SOGGA gives SrLi2Pd (space group Cmcm) an average DOS within approximately ±0.2 eV of the Fermi level of 0.385 states/eV per atom. rVV10 gives Mg8Te3Se5 (space group Cm) (remark: doubtful) a cell parameter a of 14.21 Å, a cell length c of 8.842 Å and a β (conventional cell) of 123.6 deg. rev-vdW-DF2 predicts that Ge2SeTe (space group P21/m) (sheared by +1.12% between the [100] and [010] axes) has a ΔE vs. the undeformed cell of 0.534 meV atom⁻¹ and a stress in shear of 0.595 GPa. r2SCAN+rVV10 predicts that V2GaCl6 (space group C2/m) has a cell parameter a of 11.51 Å, a unit-cell edge length b of 3.630 Å, a cell length c of 10.37 Å, a calculated density of 3.152 g/cm3, a mean nearest-neighbor separation of 2.449 Å and a β (conventional cell) of 110.8 deg. r2SCAN predicts that GaAl2P3 (space group P3m1) has an atomic volume of 20.4 A^3/atom. vdW-DF3-opt1 gives Zr2WC2 (space group P4/mbm) an average DOS within approximately ±0.2 eV of the Fermi level of 0.245 states/eV per atom. Experimentally, unstrained MnTe (P63/mmc) has a volume of 26.62 Å³/atom (diffraction). SevenNet-0 (machine-learned potential) predicts that wurtzite MnTe (space group P63mc) (under biaxial strain of +2% in the (10-10) plane) (remark: not the ground state) has an atomic volume of 33.0 A^3/atom. r2SCAN gives SrCuO2 (space group Cmcm) (sheared by +1.12% between the [001] and [100] axes) an average DOS within approximately ±0.2 eV of the Fermi level of 0.169 states/eV per atom, a ΔE vs. the undeformed cell of 0.208 meV atom⁻¹ and a stress in shear of 0.404 GPa.